Mo6Fe6C (space group Fd-3m) by r2SCAN meta-GGA => net magnetic moment 1.06 μB per atom
Ba3Mn2O8 (space group R-3m) by Boltzmann equation in r²SCAN (remark: without scattering by spins) => ratio of the best direction's lattice thermal conductivity to the worst's at 300 K by the Boltzmann equation in r2SCAN 1.24, lattice thermal conductivity in its worst direction at 300 K by the Boltzmann equation in r2SCAN 1.09 W/(m K), mean lattice thermal conductivity in r2SCAN at 300 K 1.18 W/(m K)
chalcopyrite silver aluminum selenide by HSE06 hybrid DFT => theoretical least direct gap 2.34 eV [experiment: band gap = 2.55 eV (chalcopyrite)]
Sr4Bi2O (space group I4mm) by r²SCAN+rVV10, averaged at 300 K => mean hole mass 0.39 mₑ
chalcopyrite zinc silicon arsenide (space group I$\bar{4}$2d, #122) by r²SCAN+rVV10 => lattice thermal conductivity along a at 300 K by the Boltzmann equation in r2SCAN 23.79 W/(m K), lattice thermal conductivity along b at 300 K by the Boltzmann equation in r2SCAN 23.79 W/(m K), lattice thermal conductivity along c at 300 K by the Boltzmann equation in r2SCAN 21.27 W/(m K), free path beyond which half of the heat is carried at 300 K by the Boltzmann equation in r2SCAN 271.0 nm, mean lattice thermal conductivity with one isotope of each element at 300 K by the Boltzmann equation in r2SCAN 23.90 W/(m K), share of the heat-carrying phonons' scattering that is by four-phonon collisions at 300 K by the Boltzmann equation in r2SCAN 9.8 % [experiment: thermal conductivity = 0.14 W/(cm K) (300 K), thermal conductivity = 14 W/(m K) (300 K)]
MgBe$_{2}$Se$_{3}$ (space group Cmc2$_{1}$, #36) by HSE06 hybrid DFT => net magnetic moment 0.00 μB per atom
Al2TeS2 (space group I41md) by DD-r²SCANH with spin-orbit coupling => theoretical band gap 4.09 eV
RbSn3As3 (space group Pnma), temperature: 900, bands: hse06, carriers: holes, doping: 19 by strained cells' stresses (r²SCAN+rVV10) => longitudinal modulus, as AMSET was given it 47 GPa
Y3Co4 (space group Immm) by r2SCAN meta-GGA => volume 19.3 Å³ per atom
MnZrO$_{3}$ (space group R$\bar{3}$, #148) by r²SCAN with independent particles and HSE06's gap => Abbe number 31.6, spread of the onset of absorption between polarisations 0.02 eV, electronic permittivity by independent particles 4.20, limiting solar efficiency of a film 30 nm thick 0.0 %, absorption coefficient at 589 nm 0.00 per μm
Sc4TaN5 (space group Immm), (010) surface by r2SCAN meta-GGA => work function 2.14 eV
rhombohedral lanthanum aluminate (space group R$\bar{3}$c, #167) by r²SCAN+rVV10 => formation energy -3.69 eV per atom [experiment: formation enthalpy = -3588 kJ/mol for La2Al2O6 (298 K)]
MgCdSn$_{2}$P$_{4}$ (space group I$\bar{4}$, #82) by r²SCAN+rVV10 => bulk modulus 66 GPa
Tb$_{2}$SbO$_{2}$ (space group I4/mmm, #139) by Meep, on r²SCAN => wire-grid extinction ratio at 365 nm 8.3 dB, wire-grid transmittance at 365 nm 82 %
ZnAlPSe (space group R3m, #160) by r2SCAN meta-GGA => net magnetic moment 0.00 μB per atom
MgScAlO$_{4}$ (space group P2/m, #10), temperature: 300 by r2SCAN meta-GGA => lattice thermal conductivity in its best direction at 300 K by the Boltzmann equation in r2SCAN 17.31 W/(m K), mean lattice thermal conductivity with one isotope of each element at 300 K by the Boltzmann equation in r2SCAN 13.98 W/(m K), share of the heat-carrying phonons' scattering that is by four-phonon collisions at 300 K by the Boltzmann equation in r2SCAN 5.2 %, free path beyond which half of the heat is carried at 300 K by the Boltzmann equation in r2SCAN 47.0 nm, lattice thermal conductivity along a at 300 K by the Boltzmann equation in r2SCAN 13.61 W/(m K), lattice thermal conductivity along b at 300 K by the Boltzmann equation in r2SCAN 17.31 W/(m K) [experiment: MgScAlO4 (R-3m): thermal conductivity = 6.2 W/(m K) (295 K, dc heated bar)]
Cd$_{2}$SnSiP$_{4}$ (space group I$\bar{4}$, #82) by r²SCANh => formation energy -0.24 eV per atom
MgCd3Se4 (space group P-43m) by r²SCAN+rVV10 => density 5.06 g/cm³, energy above competing phases 8 meV/atom, cohesive energy 2.98 eV/atom
FeSi-type OsSi (space group P213) by Boltzmann equation in r²SCAN => share of the lattice thermal conductivity that is tunnelling between modes at 300 K by the Boltzmann equation in r2SCAN 0.49 %, ratio of the best direction's lattice thermal conductivity to the worst's at 300 K by the Boltzmann equation in r2SCAN 1.00, lattice thermal conductivity in its worst direction at 300 K by the Boltzmann equation in r2SCAN 17.08 W/(m K), mean width of the phonons, as a share of their frequency, at 300 K by the Boltzmann equation in r2SCAN 0.50 %, mean lattice thermal conductivity at 300 K by the Boltzmann equation in r2SCAN 17.08 W/(m K), mean lattice thermal conductivity in r2SCAN at 300 K in grains of 20 nm 5.5 W/(m K)
MgCo$_{2}$Tc$_{2}$O$_{8}$ (space group Imm2, #44) by Boltzmann equation in r²SCAN+U => share of the lattice thermal conductivity that is tunnelling between modes at 300 K by the Boltzmann equation in r2SCAN+U 0.63 %, mean width of the phonons, as a share of their frequency, at 300 K by the Boltzmann equation in r2SCAN+U 0.61 %
SrMgV(PO$_{4}$)$_{2}$ (space group P$\bar{1}$, #2) by r²SCAN+U => theoretical least direct gap 2.87 eV, theoretical band gap with spin-orbit coupling 2.86 eV
Ni$_{2}$SiO$_{4}$ (nickel orthosilicate) (space group Fd$\bar{3}$m, #227) by HSE06 hybrid DFT => free path beyond which half of the heat is carried at 300 K by the Boltzmann equation in HSE06 115.9 nm, share of the heat-carrying phonons' scattering that is by four-phonon collisions in HSE06 at 300 K 4 %
SrYScO$_{4}$ (space group Pnma, #62) by r²SCAN+rVV10 => net magnetic moment 0.00 μB per atom
AgMg$_{2}$GaTe$_{4}$ (space group I$\bar{4}$2m, #121) by r²SCAN+rVV10 => bulk modulus 43 GPa
Ge$_{5}$Te$_{4}$Se (space group I4/mmm, #139) by r²SCAN+rVV10 => formation energy -0.03 eV per atom
Sr$_{2}$MnSbO$_{6}$ (space group I4/m, #87) by HSE06 hybrid DFT => highest vibration at Γ, without the longitudinal shift, in HSE06 787 cm⁻¹, strength of the strongest infrared line in HSE06 2903 km/mol per formula unit, strength per volume of all the infrared lines in HSE06 70.80 km/mol per Å³, share of the strongest infrared line in the strength of all, in HSE06 33 %
BaSrZrNbO$_{6}$ (space group F$\bar{4}$3m, #216) by r2SCAN meta-GGA => formation energy -3.31 eV per atom
Ag$_{2}$InAlSe$_{2}$S$_{2}$ (space group C2, #5) by r2SCAN meta-GGA => formation energy -0.69 eV per atom
tetragonal ErFe2Ge2 (space group I4/mmm, No. 139) by r2SCAN meta-GGA => density 8.59 g/cm³, energy above competing phases -31 meV/atom, states at Fermi level 0.31 per eV per atom
Sc$_{2}$N (space group Fd$\bar{3}$m, #227), spin-orbit: if heavy by isotropic Eliashberg theory in r²SCAN => superconducting temperature by isotropic Eliashberg theory 0.2 K
rock-salt BaTe (space group Fm-3m) by HSEsol => net magnetic moment 0.00 μB per atom
LuAlO$_{3}$ (LuAP) (space group Pnma, #62) by r²SCAN, without spin-orbit coupling, over all directions => mean electron effective mass 0.77 electron masses